Simulation summary

When SnO (P4/nmm) is measured, the optical gap is 4.2 eV (nanostructure, 1 layer, electron energy-loss onset). Calculations on a 2D sheet of alpha-tin(II) oxide (N = 3 layers) with LDA yield a calculated band-gap energy of 0.29 eV.
With r2SCAN+rVV10, we obtain for ordered TiSi0.5Ge0.5 (space group C2/m) (remark: doubtful: it includes the strain energy of another functional's geometry) an E_form of -0.52 eV atom⁻¹.
Calculations on Cd substituting for In (11-fold site) in Ni2In3 (space group P-3m1) (1 in 18) with PET-OMAD-S (machine-learned potential) yield a substitution energy of 0.22 eV.
Calculations on a neutral S-on-Sn antisite (next to 2 S and 4 Se) in a sheet of SnSSe (36-atom cell) with PBE yield an electron affinity of 5.32 eV.
Calculations on a neutral Cd vacancy in CdInGaO4 (space group Imma) (28-atom cell, from the pure elements) with PBEsol (remark: doubtful: it includes the strain energy of another functional's geometry) yield a formation energy E_f of 5.70 eV.
When ZrO2 (tetragonal, P42/nmc) is measured, the mean surface energy is 0.9 J/m² (powder, nanostructure, surface enthalpy, nanocrystalline, area from XRD crystallite size, oxide melt solution calorimetry). Calculations on the (100) surface plane of t-zirconium(IV) oxide (d_slab = 8.9 Å) with rigid-ion Morse (force field) (remark: doubtful) yield a surface energy of 2.47 J/m^2.
With r2SCAN, we obtain for neutral interstitial lithium (Li(i)) in orthorhombic iron ditelluride (supercell size: 24 atoms) a maximum host-atom displacement of 0.113 angstrom.
With r2SCAN+rVV10, we obtain for a neutral N interstitial in InGa3N4 (space group P63mc) (48-atom cell) a net spin magnetic moment per cell of 1 Bohr magnetons and a largest atomic spin magnetic moment of 0.247 Bohr magnetons.
Calculations on Y4O4TeSe (space group Cmmm) with LAK (remark: doubtful) yield a m_e* of 2.15 m0.
Calculations on the (11-20) surface plane of SnPbSTe (space group R3m) (d_slab = 6.5 Å) with HSE06 yield a calculated direct gap E_g,dir of 0.853 eV.
Calculations on the (010) surface of WMo (space group Imma) (4.4 Å film) with PBE yield an electronic density of states near the Fermi level (within about 0.2 eV) of 1.047 states/eV per atom.
With PBE, we obtain for a neutral indium vacancy (VIn) in AlInO3 (space group R32) (supercell size: 40 atoms) a calculated maximum gap around the Fermi energy of 2.094 eV and a calculated energy of the lowest unoccupied state relative to the highest occupied state of 0.000 eV.
With LDA, we obtain for the (110) surface plane of FeAl (space group Pm-3m) (d_slab = 4.0 Å) an electronic density of states near the Fermi level (within about 0.2 eV) of 1.085 states/eV per atom, a spin polarization around the Fermi energy of -55.24 % and a largest atomic spin magnetic moment of 1.906 Bohr magnetons.
Calculations on a nitrogen-on-oxygen substitution (NO) (next to 1 Ir) in IrBa2O4 (space group I4/mmm) (1-in-20 replacement) with LDA yield a cell parameter a of 3.945 angstrom, a unit-cell edge length c of 13.11 angstrom, an average distance from the dopant site to its nearest neighbor of 1.881 angstrom and a relative variation of the volume per atom of 0.348 %.
With PBE, we obtain for a neutral native gallium interstitial (Ga(i)) in Ga2CO (space group P3m1) (relative to the pure elements, supercell of 36 atoms) a formation energy E_f of 1.97 eV.
Calculations on the (100) surface plane of NiPdGe2 (space group Pmn21) (d_slab = 5.2 Å) with PBEsol yield an electronic density of states near the Fermi level (within about 0.2 eV) of 0.433 states/eV per atom.